DFT results

crystal, symmetry, case, experimental value, method, remark, result
SrV₂Al₉, #191, -, -, PBEsol+SOC, -, density of states within about 0.4 eV of the Fermi energy 0.504 states/eV per atom
Ti₆RhPd, #200, -, -, MS-PBEl, -, mean atomic volume 16 Å³ per atom
YZnPb, #194, -2.25% biaxial strain in the (11-20) plane, -, r2SCAN meta-GGA, -, mean atomic volume 23 Å³ per atom
Hf4GaO8, F-43m, -1.5% biaxial strain in the (001) plane, -, vdW-DF3-opt2, -, density of states within about 0.4 eV of the Fermi energy 0.224 states/eV per atom
Na2SnSeTe, P21/m, -, -, DFT (PBEsol), doubtful, harmonic mean of the directional hole effective masses 0.328 m0
MgHg₂S₃, #9, -1.2% uniaxial strain along [010], -, DFT (PBEsol), -, "elastic strain energy 0.537 meV/atom; σ (uniaxial, tension positive) -0.568 GPa"
Mo₄Au₃O₁₂, #204, -1% biaxial strain in the (001) plane, -, DFT (PBEsol), -, mean atomic volume 12 Å³ per atom
InAl₃AsSb₃, #38, -, -, PBEsol+D3(BJ), doubtful: it includes the strain energy of another functional's geometry, E_f -0.1 eV per atom
LaZn3Al, I4mm, -0.8% uniaxial strain along [110], -, HSE06 hybrid DFT, -, density of states within about 0.2 eV of the Fermi energy 0.314 states/eV per atom
TiNiO₃, #161, -, "TiNiO3 (R-3): saturation moment per atom 0.446 μB (in a saturating field, 1.5 K, pulsed-field magnetisation)", HSE06 hybrid DFT, not the ground state, magnetization M 0.4 μ_B/atom
Mo₅Al₂C₂N, #166, on the lattice of Ti5Al2C2N, -, r2SCAN meta-GGA, -, mean distance to the closest neighbouring atom 2.251 Å; mean distance between the Mo site and its first-shell neighbors 2.139 Å
MnO (manganese monoxide), #160, -, MnO (Fm-3m): volume 10.97 Å³/atom (diffraction), DFT (PBEsol), not the ground state, mean atomic volume 13 Å³ per atom